- carbon dioxide (CO2) (Pbcn), pressurized to 4.5 GPa: G0W0+BSE E_b^exc of the direct-exciton ground state 3.912 eV, BSE refractive index at 589 nm 1.536; vs observed: CO2 (solid, Pa-3) at ambient pressure: refractive index 1.41 (at 589 nm)
- Pb2MgSe3 (Immm), under biaxial strain of +2% in the (001) plane: DFT-HSE06 largest Se–ligand distance in the first coordination shell 3.163 Å, lattice strain Δd/d_0 of the (001) planes -1.310 %
- HfMo5 (Cmmm), in the VMo5 lattice: PET-OMat-S (machine-learned potential) bulk modulus 299 GPa
- CaAgZnSi2 (C2): SCAN+rVV10 average DOS within approximately ±0.4 eV of the Fermi level 0.199 states/eV per atom
- W2Ti2S5Se3 (P3m1): DFT-HSE06 average DOS within approximately ±0.4 eV of the Fermi level 0.240 states/eV per atom
- K2NiF4-type Ca2GeO4 (I4/mmm), +1.5% biaxial strain in the (001) plane, other dimensions held: PET-OMat-S (machine-learned potential) elastic strain energy 4.557 meV/atom, average in-plane stress (tensile positive) 3.874 GPa
- Pd5SnPb (P4/mmm), +1% [001] uniaxial strain: DFT-PBEsol V/N 17.5 Å3/atom
- Mg3WCu12 (P4/mmm): SevenNet-l3i5 (machine-learned potential) bulk modulus 128 GPa
- Ni5GaAs (P4/mmm): LAK average DOS within approximately ±0.2 eV of the Fermi level 0.218 states/eV per atom
- MgSn2Se3 (C2/m), Imm2-ordered: CAM-B3LYP (remark: doubtful: it includes the strain energy of another functional's geometry) relative energy E_rel (reference: Immm ordering) 0.019 meV/atom
- InB2N2Sb (P3m1): rev-vdW-DF2 V/N 14.4 Å3/atom
- Y6AlN7 (I4/mmm), on the lattice of Sc6AlN7: mBEEF theoretical band-gap energy 0.00 eV
- SiI3F (Pnma), at 4.5 GPa: PBE0 theoretical E_g^dir 4.475 eV
- Cu3VSSe3 (R3m): HSE12s theoretical E_g^dir 2.211 eV, hole eff. mass (directional harmonic avg.) 0.600 m0, G_Hill 19.12 GPa, Hill-averaged Young's modulus 47.73 GPa, C11 55.57 GPa, C12 17.16 GPa
- Mo2Ni (I4/mcm), under biaxial strain of +0.8% in the (001) plane: PET-OMAD-S (machine-learned potential) V/N 13.9 Å3/atom
- NbTaGe (I4/mmm): r2SCAN-L average DOS within approximately ±0.2 eV of the Fermi level 0.546 states/eV per atom
- Pb3Cd2S2Te3 (Cm): DFT-PBEsol (remark: doubtful: the gap is so narrow that the bands may be inverted) hole eff. mass (directional harmonic avg.) 0.283 m0
- Na2BaSrB2O6 (C2/m), C2/m configuration, 60% heteroatomic pairs: DFT-HSE06 (remark: doubtful: it includes the strain energy of another functional's geometry) relative energy E_rel (reference: Cm ordering) -2.507 meV/atom
- indium gallium zinc oxide (InGaZnO4) (R3m), under biaxial strain of +1.5% in the (10-10) plane: DD-RSH-CAM theoretical band-gap energy 4.13 eV; vs observed: unstrained InGaZnO4 (R-3m): band gap 3.27 eV (powder, optical gap)
- Sc2PBi (P63/mmc): PET-OMat-S (machine-learned potential) min. optical phonon freq. at Γ (imag. as negative) 50.22 cm⁻¹
- Na6H2ClF3 (Cm): DFT-r2SCAN G_Hill 22.77 GPa, Hill-averaged Young's modulus 56.00 GPa, ν_H 0.229, longitudinal acoustic velocity (polycrystalline average) 5.383 km/s, polycrystalline transverse sound velocity 3.190 km/s
- Rh3NiAl4 (P4/mmm): DFT-HSE06 C33 354.7 GPa, C44 124.1 GPa, ν_H 0.270, longitudinal acoustic velocity (polycrystalline average) 6.774 km/s, polycrystalline transverse sound velocity 3.801 km/s, Debye characteristic temperature from elastic data 538.9 K
- Cu2Al2Se2TeS (P1): r2SCAN0 theoretical E_g^dir 3.091 eV
- IrSn (R-3m): RPA@r2SCAN relative energy vs. the P63/mmc polymorph 311.4 meV/atom